crystal, space group, theory, E_f [eV atom⁻¹], lab value
cubic perovskite CaZrO3, -, DFT (PBE), -3.11, "CaZrO3 (Pnma): formation enthalpy -1776 kJ/mol (powder, 298.15 K, hydrofluoric acid solution calorimetry)"
vacancy-ordered double perovskite Rb2TeBr6, Fm-3m, vdW-DF3-opt2, -1.07, -
1T-NiTe2, P-3m1, DFT (PBE), -0.22, formation enthalpy -21 kcal/mol (298 K)
CoP3 skutterudite, -, DFT (r2SCAN), -0.50, formation enthalpy -64 kcal/mol (298 K)
IrGe, Pnma, MS2, -0.33, formation enthalpy -66.2 kJ/mol (by direct synthesis calorimetry)
BaGd2ZnO5, Pnma, hybrid DFT (HSE06), -2.90, -
wurtz-stannite Cu2ZnSiS4, -, revTPSS, -0.46, -
C-type Dy2O3, -, r2SCAN0, -3.94, formation enthalpy -1863.1 kJ/mol (298 K)
CsInCl3, I4/m, BLYP, -1.55, -
chalcopyrite CuInSe2, -, optB88-vdW, -0.43, "formation enthalpy -200 kJ/mol, or -0.52 eV/atom"
Zn2In2S5, R3m, hybrid DFT (HSE06), -0.73, -
L12 LiAl3, -, vdW-DF3-opt2, -0.12, -
triclinic CuWO4, P-1, vdW-DF-cx, -1.66, formation enthalpy -1105 kJ/mol (298 K)
CuP2, P21/c, r2SCANh, -0.19, "formation enthalpy -29 kcal/mol, or -0.419 eV/atom (298 K)"
Gd(NO3)(OH)2, P21, DFT (PBEsol), -1.60, -
α-SnO, -, DFT (PBE), -1.26, "formation enthalpy -68.4 kcal/mol (single crystal, 298 K)"
CsLaP4O12, P21, rev-vdW-DF2, -2.55, -
rock-salt ZrN, Fm-3m, "PET-OMATPES (a learned potential that was trained on r2SCAN), at its own relaxed structure and not DFT's", -1.95, formation enthalpy -87 kcal/mol (298 K)
In2Te3, Imm2, B3LYP, -0.48, In2Te3 (F-43m): formation enthalpy -191.7 kJ/mol
KClO4, Pnma, r2SCANh, -0.72, "formation enthalpy -432.8 kJ/mol (298.15 K, evaluated thermochemical table)"
Ba2YInSe5, Cmc21, r2SCAN0, -2.05, -
Rb2CO3, P21/c, revPBE+D3, -1.77, "formation enthalpy -1134 kJ/mol (monoclinic, 298 K)"
NaH3Se2O6, P21/c, HSEsol, -1.10, "formation enthalpy -1316.6 kJ/mol (single crystal, 298.15 K, solution/reaction calorimetry)"
orthorhombic CsPbBr3, -, r2SCAN-L, -1.46, -
Ca2Fe2O5, Pnma, r2SCAN+rVV10, -2.47, formation enthalpy -2124.2 kJ/mol (298 K)
GaBr3, P21/c, r2SCAN0, -1.02, GaBr3 (phase not stated): formation enthalpy -92.4 kcal/mol (298 K)
Co2VGa, Fm-3m, AM05, -0.34, "formation enthalpy -113 kJ/mol (at 298 K, by direct synthesis calorimetry)"
BiPS4, Ibca, "r2SCAN, corrected for spin-orbit coupling", -0.32, -
alpha-LiAlSi2O6, -, SCAN, -3.06, "formation enthalpy -3047 kJ/mol, or -3.1576 eV/atom (α-spodumene, 298 K)"
delafossite CuAlO2, R-3m, RPBE, -1.89, -
Ni2VGa, Fm-3m, MS2, -0.32, -
Pb5Ge3O11, P3, "r2SCAN, corrected for spin-orbit coupling", -1.49, -